CsScMn2F10 in Pmma, orthorhombic by PBE+U => volume 15 Å³ per atom
TiO2-II in Pbcn, orthorhombic, -0.5% uniaxial strain along [001] by r²SCAN => lowest optical phonon at the zone centre (negative if imaginary) 149.1 cm⁻¹
AuScTe2 in P-3m1 by PET-OMat-S (machine-learned potential) => elastic constant C11 77.29 GPa, elastic constant C12 45.41 GPa, elastic constant C13 50.19 GPa, elastic constant C33 87.36 GPa, elastic constant C44 3.33 GPa
Li3La in Pm-3m, cubic by GGA-PBE => density of states within about 0.2 eV of the Fermi level 1.614 states/eV per atom, mean Fermi velocity 1.274 10⁵ m/s, energy relative to the Fm-3m structure 83.32 meV/atom
InTe in I4/mcm, tetragonal by PET-OMAD-S (machine-learned potential) => volume 31 Å³ per atom [experiment: InTe (Fm-3m): volume 29.22 Å³/atom (diffraction)]
ZrSe2 in P-3m1, trigonal, -3% uniaxial strain along [11-20] by LDA => volume 24 Å³ per atom
Sc3Ga3AlN7 in Cm, monoclinic by GGA-PBEsol => volume 10 Å³ per atom
ordered Cd0.75Zn0.25Se in Cmmm, orthorhombic by GGA-PBEsol => lattice constant a 7.882 Å, lattice constant b 11.09 Å, lattice constant c 3.939 Å, density 6.930 g/cm³, mean distance to the nearest neighbour 2.648 Å